With rev-vdW-DF2, we obtain for HfZr2S5Te (P1) (P1 ordering, 56% unlike pairs) a formation energy of -1.56 eV/atom.
With HISS, we obtain for Y2CoIr2Ni (C2/m) a density of states within about 0.2 eV of the Fermi level of 0.488 states/eV per atom.
With DD-PBE0, we obtain for SbO2IF8 (P21/c) (at 6 gigapascals) a computed smallest direct gap of 6.984 eV.
With DFT-r2SCAN, we obtain for Ba2MgBi2 (Cmc21) (under uniaxial strain of -1.6% in the [010] direction) a volume of 40.2 Å³/atom.
Calculations on ordered PbS0.4Se0.2Te0.4 (I4mm) (under biaxial strain of +3% in the (110) plane) with MACE-MPA-0 (machine-learned potential) yield a volume of 33.3 Å³/atom.
With DFT-PBEsol, we obtain for Li10SiP2Se12 (P42mc) (+1% uniaxial strain along [100], other dimensions held) a mean electron effective mass of 0.44 m_e.
With DFT-r2SCAN, we obtain for SnSi4 (Imm2) a volume of 22.6 Å³/atom.
With TASK, we obtain for ZnO2 (P42/mnm) a computed band gap of 0.00 eV. In experiments on ZnO2 (Pa-3), the band gap is 4.6 eV (nanostructure, optical absorption).
Calculations on ordered Sn0.5Si6.5Pb (P-42m) with DFT-HSE06 yield a computed band gap of 0.28 eV.
Calculations on ordered In0.5Ga0.5P0.5Sb0.5 (P3m1) with BEEF-vdW yield a formation energy of -0.18 eV/atom.
With DFT-HSE06, we obtain for Ruddlesden-Popper Sr2TiO4 (I4/mmm) (+3% shear strain between [110] and [001]) (remark: doubtful) a hole mass (harmonic mean over directions) of 1.456 m_e.
Calculations on a two-dimensional crystal of Sn2ZrS6 with DFT-HSE06 (remark: doubtful: it includes the strain energy of another functional's geometry) yield a formation energy of -0.81 eV/atom.
Calculations on GeHf4S7Se3 (P3m1) with DFT (LDA) (remark: doubtful: it includes the strain energy of another functional's geometry) yield a formation energy of -1.32 eV/atom.
Calculations on MnB (Cmcm) (+1.6% biaxial strain in the (010) plane) with DFT-HSE06 yield a computed band gap of 0.00 eV. Experiment gives unstrained MnB (Pnma) a band gap of 0 eV (a metal, no gap).
With HSEsol, we obtain for FeSi-type PtAl (under uniaxial strain of +1.5% in the [110] direction) a volume of 14.3 Å³/atom.
Calculations on Ru3Co2Al5 (R-3m) with DFT-PBEsol yield a formation energy of -0.64 eV/atom.
With DFT-r2SCAN, we obtain for Sc3Y2Ga2N7 (R3m) (+2.4% biaxial strain in the (0001) plane) a volume of 12.2 Å³/atom.
Calculations on NaHg2GaS4 (I-42m) (under biaxial strain of +2.25% in the (001) plane, other dimensions fixed) with DFT-r2SCAN yield a mean electron effective mass of 0.14 m_e.
With DFT-PBEsol, we obtain for VCrGaC (P3m1) (P3m1 ordering, 33% unlike pairs) a formation energy of -0.40 eV/atom.
With DFT-HSE06, we obtain for ordered Hg0.5Zn0.5Se (Cm) (Pm ordering, 50% unlike pairs) an energy relative to the R3m order of 0.000 meV/atom.
With vdW-DF3-opt2, we obtain for MgSc3O (Cmcm) a density of states within about 0.2 eV of the Fermi level of 0.807 states/eV per atom.
With DFT-HSE06, we obtain for BiInO3 (P2/m) a computed smallest direct gap of 2.747 eV.
With EAM (force field), we obtain for Ni2Pd (P2/m) a lowest optical phonon at the zone centre (negative if imaginary) of 56.97 cm⁻¹.
With rev-vdW-DF2, we obtain for AsS (P63mc) (remark: doubtful) a density of states within about 0.2 eV of the Fermi level of 0.822 states/eV per atom.
Calculations on Au5Zn (P-62m) (-1.5% strain along [0001], no Poisson relaxation) with DFT-r2SCAN yield a density of states within about 0.2 eV of the Fermi level of 0.259 states/eV per atom and a uniaxial stress, positive in tension of -2.752 GPa.
With DFT-r2SCAN, we obtain for CrN (P63/mmc) (-3% strain along [1-100], no Poisson relaxation) a density of states within about 0.2 eV of the Fermi level of 0.643 states/eV per atom, an energy relative to the unstrained cell of 16.15 meV/atom and a uniaxial stress, positive in tension of -21.57 GPa.
With DFT-PBEsol, we obtain for ordered Cd0.5Hg0.5S0.75Se0.25 (Pm) (under biaxial strain of -2.25% in the (010) plane, other dimensions fixed) an energy relative to the unstrained cell of 11.63 meV/atom and a mean in-plane stress, positive in tension of -3.193 GPa.
With DFT-r2SCAN, we obtain for Pb4GeS5 (I4) (under biaxial strain of -1.6% in the (001) plane) a lattice constant a of 9.144 Å, a lattice constant c of 5.983 Å, a density of 7.049 g/cm³, a mean distance to the nearest neighbour of 2.744 Å, a shortest distance from Pb to its first shell of neighbours of 2.891 Å and a longest distance from Pb to its first shell of neighbours of 3.072 Å.
Calculations on CoNi2Ga3 (P4/mmm) with SevenNet-0 (machine-learned potential) yield an elastic constant C44 of 61.02 GPa, a Poisson's ratio (Hill average) of 0.411, a longitudinal speed of sound in a polycrystal of 4.752 km/s, a transverse speed of sound in a polycrystal of 1.843 km/s and an elastic Debye temperature of 270.3 K.
Calculations on Co6NiGe2Si2 (P3m1) with DFT-PBEsol yield a formation energy of -0.34 eV/atom.
With AM05, we obtain for ZnIn2SnO6 (R3) a computed band gap of 1.30 eV.
With SCAN+rVV10, we obtain for ZrCoGe2 (P4/nmm) a formation energy of -0.62 eV/atom.